triclinic AgGaP2Se5S (space group P1, no. 1); rVV10; volume 24.1 Å^3/atom
monoclinic Cu2VTe3S (space group Cm, no. 8); HSE06+D3(BJ); volume 23.5 Å^3/atom
rhombohedral KNaLiP (space group R3m, no. 160); PBEsol; volume 25.8 Å^3/atom
monoclinic SbS2 (space group C2/m, no. 12); r2SCAN+D3(BJ); volume 25.0 Å^3/atom
monoclinic Pt6CdAg3 (space group Pm, no. 6), (010) plane strained biaxially by +1.5%; PET-OMAD-S (machine-learned potential); volume 16.0 Å^3/atom
tetragonal MgCdGe2As4 (space group I-4, no. 82), P = 3 GPa; vdW-DF2; volume 26.5 Å^3/atom
trigonal Zn2LaAs2 (space group P-3m1, no. 164); PBEsol; volume 21.3 Å^3/atom
NbCu3 (space group Pm-3m); SevenNet-0 (machine-learned potential); volume 13.5 Å^3/atom
KCdBiCl6 (space group P312); PBEsol; volume 31.1 Å^3/atom
hexagonal V3ZnC2 (space group P6_3/mmc, no. 194); optB86b-vdW; volume 10.9 Å^3/atom
monoclinic La3Y3InGa2Ge3 (space group C2, no. 5), (001) plane strained biaxially by +1.5%; PBEsol; volume 25.8 Å^3/atom
NbNi2Cu (space group P4/mmm); HISS; volume 12.6 Å^3/atom
Sn2S3 (space group P-3m1); LDA; volume 22.3 Å^3/atom [experiment: Sn2S3 (Pnma): volume = 23.34 Å³/atom (diffraction)]
triclinic In2BAlSb2P2 (space group P1, no. 1); PBEsol; volume 23.5 Å^3/atom
L12 Mn3Ge (space group Pm-3m); PBEsol; volume 11.6 Å^3/atom
NiPtAl2 (space group P4/mmm); r2SCAN; volume 13.2 Å^3/atom
tetragonal Al4NPAs2 (space group P-42m, no. 111), (001) plane strained biaxially by -2%; TM; volume 17.8 Å^3/atom
AlB2N3 (space group I-4m2), +0.5% biaxial strain in the (001) plane; r2SCAN; volume 7.3 Å^3/atom
HfZr3Zn4 (space group Im-3m); PBEsol; volume 17.7 Å^3/atom
rhombohedral LiSmS2 (space group R-3m, no. 166); SevenNet-0 (machine-learned potential); volume 21.6 Å^3/atom
orthorhombic GeTa3C3Sn (space group Amm2, no. 38); HISS; volume 16.6 Å^3/atom
trigonal CdBeSSe (space group P3m1, no. 156); r2SCAN; volume 21.1 Å^3/atom
VNIF3 (space group P-1); rVV10; volume 18.6 Å^3/atom
Ag2Al3 (space group I4/mmm); PBEsol; volume 16.6 Å^3/atom
hexagonal Zr3N2S (space group P6_3/mmc, no. 194); MACE-MPA-0 (machine-learned potential); volume 14.1 Å^3/atom
cubic TiOs2Sn (space group Fm-3m, no. 225); LDA; volume 15.2 Å^3/atom
HfZrS2Se2 (space group Cm), +3% uniaxial strain along [010]; r2SCAN+D3(BJ); volume 24.4 Å^3/atom
SnPtS2Se2 (space group P-3m1), -1% biaxial strain in the (0001) plane; r2SCAN+D3(BJ); volume 22.3 Å^3/atom
double perovskite strontium aluminum tantalate, -2.4% axial strain in the [001] direction; LDA; volume 11.3 Å^3/atom
rhombohedral In2ZrN2 (space group R-3m, no. 166); optB88-vdW; volume 18.2 Å^3/atom
monoclinic AuInS4 (space group C2/m, no. 12); PBEsol; volume 20.0 Å^3/atom
NbMoAl (space group Imma); PBEsol; volume 16.1 Å^3/atom